Sc-Ir-In compound Sc4Ir2In5 in P2/m, no. 10 / r2SCAN / atomic volume: 21.1 Å3/atom
Mg-Zr compound Mg4Zr in I4/mmm, no. 139 / r2SCAN / atomic volume: 22.3 Å3/atom
Gd-Ir-Cu compound Gd2Ir2Cu in Immm, no. 71 / r2SCAN / atomic volume: 19.8 Å3/atom
lanthanum manganese germanide LaMnGe2 in P2_1/m, no. 11 / r2SCAN / atomic volume: 21.4 Å3/atom
CaAgSeBr in R-3m / r2SCAN+rVV10 / atomic volume: 26.3 Å3/atom
Ta-Nb-W compound TaNbW6 in P4/mmm, no. 123 / r2SCAN / atomic volume: 16.3 Å3/atom
Cs2GeF6 (caesium hexafluorogermanate) in Fm-3m, no. 225 / r2SCAN / atomic volume: 20.1 Å3/atom; vs experiment: volume 20.18 Å³/atom (diffraction)
barium zinc antimonide Ba2ZnSb2 in Cmc2_1, no. 36 / r2SCAN+rVV10 / atomic volume: 36.0 Å3/atom; vs experiment: Ba2ZnSb2 (Ibam): volume 35.37 Å³/atom (200 K, diffraction)